Calculated properties

| crystal | space group | case | experiment | theory | remark | result |
|---|---|---|---|---|---|---|
| YSiGeNbS8 | I-4m2, No. 119 | - | - | MACE-MPA-0 (machine-learned potential) | - | Hill shear modulus 25.58 GPa; VRH Young's modulus 67.59 GPa; c11 91.11 GPa; c12 26.31 GPa; c13 54.03 GPa; c33 155.3 GPa |
| Zr3N2 | R3m | - | - | PET-OMat-S (machine-learned potential) | - | B0 165 GPa |
| cubic perovskite CsCdF3 | Pm-3m | +1% uniaxial strain along [110] | - | PBE0@PBE | - | calculated Eg 6.14 eV |
| TiN (titanium(III) nitride) | - | lattice fixed to that of ZrN | - | optB86b-vdW | - | D(EF) 0.610 states/eV per atom; mean magnitude of the group velocity on the Fermi surface 5.285 10⁵ m/s |
| W2MoSi6 (tungsten molybdenum silicide) | C2/m, No. 12 | biaxially strained by -0.75% in the (001) plane | - | DFT-PBEsol | doubtful | density of states within about 0.2 eV of the Fermi energy 0.086 states/eV per atom |
| intermetallic TaAg3 | Pm-3m, No. 221 | lattice fixed to that of TaRu3 | - | DFT-PBE | - | density of states within about 0.2 eV of the Fermi energy 1.555 states/eV per atom; mean magnitude of the group velocity on the Fermi surface 2.284 10⁵ m/s |
| ZrSnGe4Si2O16 | Cm, No. 8 | [001] axis strained uniaxially by -0.8% | - | DFT-PBEsol | - | volume per atom 9.7 Å³/atom |
| PtHg3Se3Te | P4/mmm, No. 123 | - | - | DFT-PBE | doubtful | density of states within about 0.2 eV of the Fermi energy 0.457 states/eV per atom |
| KBe2BO3F2 | R32, No. 155 | C2 before optimization | - | DFT (LDA) | doubtful: it includes the strain energy of another functional's geometry | relative energy vs. the R-3c polymorph 0.03 meV per atom |
| Ge11Si | Cm, No. 8 | +1% biaxial strain in (010), no Poisson relaxation | - | DFT-PBEsol | - | strain energy 2.302 meV per atom; mean in-plane stress σ∥ (positive = tensile) 1.589 GPa |
| KFeF3 (potassium trifluoroferrate(II)) | Pm-3m, No. 221 | - | ordered moment 4.4 μB (perovskite, for Fe, neutron diffraction) | DFT-PBE | not the ground state | maximum atom-resolved spin moment 3.373 Bohr magnetons |
| Ti7IrSi8 (titanium iridium silicide) | Pm, No. 6 | biaxially strained by +1% in the (001) plane | - | MACE-MPA-0 (machine-learned potential) | - | strain energy 1.921 meV per atom; mean in-plane stress σ∥ (positive = tensile) 2.118 GPa |
| TaNbCo4 | P-6m2 | +1.6% biaxial strain in the (0001) plane, other dimensions held | - | DFT-PBE | - | calculated Eg 0.00 eV |
| Ag2HgO2 (silver mercury oxide) | I4/mmm, No. 139 | - | Ag2HgO2 (P43212): volume 16.05 Å³/atom (diffraction) | MACE-MPA-0 (machine-learned potential) | - | volume per atom 16.5 Å³/atom |
| Ge5SiN8 | Pm, No. 6 | [010] axis strained uniaxially by +2.25% | - | PET-OMAD-S (machine-learned potential) | - | strain energy 6.834 meV per atom; uniaxial stress σ (positive in tension) 8.031 GPa |
| AlB2-type niobium diboride | P6/mmm, No. 191 | - | - | SCAN | - | density of states within about 0.2 eV of the Fermi energy 0.333 states/eV per atom; mean magnitude of the group velocity on the Fermi surface 8.427 10⁵ m/s |